At the GGA-PBE level, Hf_Ta in YTaC2 (space group R-3m) (sublattice concentration 1/7) shows a density of states within about 0.4 eV of the Fermi level of 0.199 states/eV per atom.

According to PBE+D3(BJ), Hf2Se3S3 (space group Pm) has a mean spacing of the layers of 9.033 Å.

According to GGA-PBEsol, Li_Co (q = 0) (site 1 of 2) in LiCo2 (space group P63/mmc) (Li-rich environment, 36 atoms per supercell) has a formation energy of 0.76 eV.

At the r²SCAN level, the (10-10) surface plane of Pb2SSe (space group R-3m) (slab thickness = 6.1 Å) shows an ionization energy of 4.38 eV.

According to GGA-PBE, Al substituting for B in a sheet of BP (1 in 16) has an electron affinity of 4.14 eV.

According to LDA, the (11-20) surface plane of InAlN2 (space group P3m1) (slab thickness = 8.2 Å) has a surface energy of 1.68 J/m².

According to GGA-PBE, N_O in cubic perovskite BaZrO3 (N doping level: 16.7%) has a net spin moment of the cell of 1 μB and a largest spin moment on one atom of 0.273 μB.

According to LDA, a freestanding sheet of ZrPtS2Se2 (space group Pm) (1L nanosheet) has a calculated band gap of 0.50 eV.

According to GGA-PBE, the (001) surface plane of Ge (5.8-Å-thick slab passivated with hydrogen) has a surface energy relative to the bulk and H2 molecules of 0.555 J/m².

According to GGA-PBEsol, the (010) surface plane of Ta2WCN2 (space group Amm2) (slab thickness = 8.8 Å) has a mean distance to the nearest neighbour of 2.138 Å, a distance between the film's outermost nuclei of 7.202 Å and a shortest distance between two atoms of 2.041 Å.

According to r2SCAN+D3(BJ), a sheet of Hf2SSe2Te (space group Pm) (2 layers) has a mean distance to the nearest neighbour of 2.632 Å, a height between the outermost atoms of 9.773 Å and a mean spacing of the layers of 6.413 Å.

At the r²SCAN level, the (001) surface of MgTe (space group Fm-3m) (17.9 Å film) shows a surface energy of 0.28 J/m².

At the r2SCAN+rVV10 level, a freestanding sheet of TaMoSe4 (space group Cm) (2L) shows a work function of 5.65 eV.

In experiments on CuSbS2 (Pnma), the volume is 20.69 Å³/atom (diffraction). At the PET-OMat-S (machine-learned potential) level, chalcostibite CuSbS2 (space group Pnma) shows a volume of 21.2 Å³ per atom.

At the GGA-PBEsol level, a neutral Si vacancy in orthorhombic tridymite (SiO2) (space group C2221) (36-atom cell) shows a mean outward shift of the defect site's first shell of neighbours of -0.236 Å and a largest shift of a host atom of 0.979 Å.

At the GGA-PBE level, the (11-20) surface plane of TaMoN2 (space group P3m1) (slab thickness = 9.2 Å) shows a density of states within about 0.2 eV of the Fermi level of 0.373 states/eV per atom.

According to MACE-MPA-0 (machine-learned potential), Sc3Ga2B4Al3N12 (space group P3) has a volume of 9.9 Å³ per atom.

At the HSE level, the (11-20) surface of Cr2SbTe (space group P-6m2) (8.0 Å film) shows a calculated band gap of 0.00 eV.

At the GGA-PBE level, a neutral V-on-Nb antisite in NbVN2 (space group Pmm2) (32-atom cell, from the pure elements) shows a formation energy of -0.05 eV.

According to GGA-PBE, the (010) surface plane of FeCoB (space group Pbcm) (slab thickness = 5.0 Å) has a magnetic moment of 1.12 μB per atom.

According to GGA-PBEsol, the (100) surface of HfO2 (space group P42/nmc) (5.3 Å film) has an ionization energy of 4.65 eV.

According to PBE+D3(BJ), Au2BrCl (space group I-4m2) has a density of 8.049 g/cm³, a mean distance to the nearest neighbour of 2.347 Å, a lattice constant a of 6.912 Å, a lattice constant c of 8.798 Å, a mean distance from Cl to its 2 nearest neighbours of 2.320 Å and a mean distance from Br to its 2 nearest neighbours of 2.427 Å.

At the PBEsol0 level, C_N in H4NF phase I (sublattice concentration 1/6) shows a calculated gap between filled and empty levels of 4.362 eV, a net spin moment of the cell of 1 μB and a largest spin moment on one atom of 0.155 μB.

According to GGA-PBE, the (110) surface of YInN2 (space group P4/mmm) (7.1 Å film) (remark: doubtful: it includes the strain energy of another functional's geometry) has a surface energy of 0.75 J/m².